DFT results

When TiTaC2 in R-3m is calculated with r²SCAN, the density of states within about 0.2 eV of the Fermi level is 0.284 states/eV per atom, the mean Fermi velocity is 7.136 10⁵ m/s, the Drude plasma energy (mean over directions) is 6.330 eV, the Drude plasma energy (in the basal plane) is 6.276 eV, the Drude plasma energy (along c) is 6.436 eV and the resistivity times mean free path, ρλ (mean over directions) is 9.522 10⁻¹⁶ Ω m².

When fluorite-type AuGa2 is calculated with LDA (VWN), the density of states within about 0.2 eV of the Fermi level is 0.312 states/eV per atom and the mean Fermi velocity is 11.17 10⁵ m/s.

We ran PBEsol on cubic LuIn3 in Pm-3m and found that its density of states within about 0.2 eV of the Fermi level is 0.421 states/eV per atom, its shear modulus (Hill average) is 28.71 GPa, its Young's modulus (Hill average) is 74.86 GPa, its elastic constant C11 is 98.86 GPa, its elastic constant C12 is 45.78 GPa and its elastic constant C44 is 30.27 GPa.

When cubic TaWMoRu in F-43m is calculated with LDA, the density of states within about 0.2 eV of the Fermi level is 0.777 states/eV per atom and the mean Fermi velocity is 3.974 10⁵ m/s.

When Ni3Sn2P2 in R-3m is calculated with PBEsol, the density of states within about 0.2 eV of the Fermi level is 0.582 states/eV per atom, the shear modulus (Hill average) is 41.95 GPa, the Young's modulus (Hill average) is 112.5 GPa, the elastic constant C11 is 167.6 GPa, the elastic constant C12 is 95.43 GPa and the elastic constant C13 is 85.69 GPa.

When W in Im-3m (-1% biaxial strain in the (111) plane) is calculated with r²SCAN, the density of states within about 0.2 eV of the Fermi level is 0.395 states/eV per atom, the mean Fermi velocity is 8.600 10⁵ m/s, the Drude plasma energy (mean over directions) is 7.586 eV, the Drude plasma energy (in the basal plane) is 7.599 eV, the Drude plasma energy (along c) is 7.560 eV and the resistivity times mean free path, ρλ (mean over directions) is 8.808 10⁻¹⁶ Ω m². In the lab, W (Im-3m) shows a product of resistivity and mean free path of 10.1 10⁻¹⁶ Ω m² (film, by Fuchs' model, Fuchs-Sondheimer fit of resistivity against thickness). In the lab, unstrained W (Im-3m) shows a plasma energy of 6.4 eV, a plasma energy of 6.41 eV (Drude fit by eye to infrared optical constants) and a plasma energy of 7 eV (infrared surface-wave interferometry).

When NaCl-type ScS (+2.25% uniaxial deformation along [110]) is calculated with PBEsol, the density of states within about 0.2 eV of the Fermi level is 0.505 states/eV per atom, the mean Fermi velocity is 7.391 10⁵ m/s, the Drude plasma energy (mean over directions) is 6.667 eV, the resistivity times mean free path, ρλ (mean over directions) is 8.710 10⁻¹⁶ Ω m², the energy relative to the unstrained cell is 3.351 meV/atom and the uniaxial stress, positive in tension is 2.678 GPa.

When orthorhombic InGaNAs in Pmm2 is calculated with r²SCAN, the density of states within about 0.2 eV of the Fermi level is 0.207 states/eV per atom, the mean Fermi velocity is 4.909 10⁵ m/s, the Drude plasma energy (mean over directions) is 2.998 eV and the resistivity times mean free path, ρλ (mean over directions) is 30.65 10⁻¹⁶ Ω m².

When B2 CuY is calculated with r²SCAN, the density of states within about 0.2 eV of the Fermi level is 0.554 states/eV per atom and the mean Fermi velocity is 6.265 10⁵ m/s.

When body-centered cubic Rb is calculated with WC, the density of states within about 0.2 eV of the Fermi level is 0.767 states/eV per atom, the mean Fermi velocity is 7.969 10⁵ m/s, the shear modulus (Hill average) is 2.96 GPa, the Young's modulus (Hill average) is 7.78 GPa, the elastic constant C11 is 9.30 GPa and the elastic constant C12 is 5.77 GPa. Experimentally, it has a shear modulus of 0.91 GPa (bcc, 298 K, annealed), a Young's modulus of 2.4 GPa, a C11 of 2.96 GPa (bcc) and a C12 of 2.5 GPa (bcc, 298 K).

When cubic ReO3 (ε_biax = -3% in the (111) plane) is calculated with AM05 (remark: doubtful), the density of states within about 0.2 eV of the Fermi level is 0.208 states/eV per atom.

We ran PBEsol on 3C-Ag (+1.5% [001]/[110] shear strain) (remark: doubtful) and found that its density of states within about 0.2 eV of the Fermi level is 0.263 states/eV per atom and its energy relative to the unstrained cell is 0.147 meV/atom.

When tetragonal Hf2TaNbC4 in P4/mmm is calculated with r²SCAN, the density of states within about 0.2 eV of the Fermi level is 0.258 states/eV per atom, the shear modulus (Hill average) is 216.5 GPa, the Young's modulus (Hill average) is 518.0 GPa, the elastic constant C11 is 563.4 GPa, the elastic constant C12 is 169.2 GPa and the elastic constant C13 is 116.7 GPa.

We ran PBEsol on rhombohedral ZrNbMoC2 in R3m and found that its density of states within about 0.2 eV of the Fermi level is 0.299 states/eV per atom, its shear modulus (Hill average) is 128.0 GPa, its Young's modulus (Hill average) is 324.7 GPa, its elastic constant C11 is 442.6 GPa, its elastic constant C12 is 103.8 GPa and its elastic constant C13 is 145.8 GPa.

We ran PBEsol on hexagonal AlCu3 in P-6m2 and found that its density of states within about 0.2 eV of the Fermi level is 0.214 states/eV per atom, its mean Fermi velocity is 8.515 10⁵ m/s, its Drude plasma energy (mean over directions) is 6.644 eV, its Drude plasma energy (in the basal plane) is 6.223 eV, its Drude plasma energy (along c) is 7.416 eV and its resistivity times mean free path, ρλ (mean over directions) is 10.68 10⁻¹⁶ Ω m².

When fcc Cu (-2.4% equibiaxial strain in (001), other strain components zero) is calculated with r²SCAN, the density of states within about 0.2 eV of the Fermi level is 0.277 states/eV per atom, the mean Fermi velocity is 11.54 10⁵ m/s, the Drude plasma energy (mean over directions) is 9.487 eV, the Drude plasma energy (in the basal plane) is 9.481 eV, the Drude plasma energy (along c) is 9.499 eV and the resistivity times mean free path, ρλ (mean over directions) is 6.350 10⁻¹⁶ Ω m². As measured, unstrained Cu (Fm-3m) has a plasma energy of 9.3 eV (bulk, Drude parameter), a plasma energy of 8.8 eV (Drude fit to optical data) and a plasma energy of 8.9 eV.

We ran PBEsol on B1 NbC (ε_biax = +0.8% in the (111) plane) and found that its density of states within about 0.2 eV of the Fermi level is 0.363 states/eV per atom, its mean Fermi velocity is 8.109 10⁵ m/s, its Drude plasma energy (mean over directions) is 7.513 eV, its Drude plasma energy (in the basal plane) is 7.476 eV, its Drude plasma energy (along c) is 7.586 eV and its resistivity times mean free path, ρλ (mean over directions) is 7.147 10⁻¹⁶ Ω m².

When tetragonal NaAlGa in P4/nmm is calculated with revPBE+D3(BJ), the density of states within about 0.2 eV of the Fermi level is 0.377 states/eV per atom.

We ran PBE on B2 PdCu in Pm-3m (remark: doubtful) and found that its density of states within about 0.2 eV of the Fermi level is 0.694 states/eV per atom.

We ran LDA on rock-salt LaP (at a pressure of 2 GPa) and found that its density of states within about 0.2 eV of the Fermi level is 0.145 states/eV per atom.

We ran PBEsol on tetragonal YC2 in I4/mmm (-3% uniaxial deformation along [001]) and found that its density of states within about 0.2 eV of the Fermi level is 0.236 states/eV per atom, its mean Fermi velocity is 9.963 10⁵ m/s, its Drude plasma energy (mean over directions) is 7.216 eV, its Drude plasma energy (in the basal plane) is 6.608 eV, its Drude plasma energy (along c) is 8.300 eV and its resistivity times mean free path, ρλ (mean over directions) is 10.08 10⁻¹⁶ Ω m².

We ran WC on fcc Ca in Fm-3m (remark: doubtful: the average over energy may be far from the value at the Fermi level itself, and can even change the other way) and found that its density of states within about 0.2 eV of the Fermi level is 1.292 states/eV per atom.

When L12 Pt3Sn in Pm-3m (at 8 GPa) is calculated with PBEsol, the density of states within about 0.2 eV of the Fermi level is 0.289 states/eV per atom, the mean Fermi velocity is 3.232 10⁵ m/s, the Drude plasma energy (mean over directions) is 2.473 eV and the resistivity times mean free path, ρλ (mean over directions) is 29.07 10⁻¹⁶ Ω m².

We ran TPSS on orthorhombic VNbCN in Pmm2 and found that its density of states within about 0.2 eV of the Fermi level is 0.714 states/eV per atom and its mean Fermi velocity is 2.673 10⁵ m/s.